DFT results

| Crystal | Symmetry | Case | measured | Functional | Remark | Result |
|---|---|---|---|---|---|---|
| AgInSe2 | P4_2/m | - | AgInSe2 (chalcopyrite, I-42d): band gap 1.24 eV | HSE06 | - | calculated direct band gap 3.562 eV; mh* (harmonic average over directions) 1.074 m0 |
| AgC2N3 | Cmcm | - | - | LDA | doubtful | mh* (harmonic average over directions) 1.035 m0 |
| Sr2LaTaO6 | C2/m | (001)-plane biaxial strain: -1% | - | r2SCAN | - | mh* (harmonic average over directions) 2.958 m0; strain energy 1.833 meV atom⁻¹; mean in-plane stress (negative in compression) -1.774 GPa |
| C6H10N22O4 | P-1 | at 3 gigapascals | - | rVV10 | - | calculated band gap 2.4 eV |
| C10H22 | P-1 | at 0.5 gigapascals | C10H22 (P-1) at ambient pressure: volume 7.93 Å³/atom (150 K, diffraction) | HSE06+D3 | - | mean atomic volume 7 A^3/atom |
| TiPt7 | P-6m2 | - | - | PBEsol | - | E_f -0.4 eV atom⁻¹ |
| Sc4IrCoAu2 | R-3m | - | - | PBEsol | - | ρ 9.953 g/cm3; nearest-neighbor distance averaged over all atoms 2.791 angstrom; a 4.598 angstrom; c lattice constant 22.55 angstrom; Au-site bond length averaged over the 8 nearest neighbours 2.817 angstrom |
| SnGe2STe2 | P-3m1 | at 1 gigapascals | - | LDA | doubtful | mean density of states in a window of roughly ±0.2 eV centred on EF 0.035 states/eV per atom |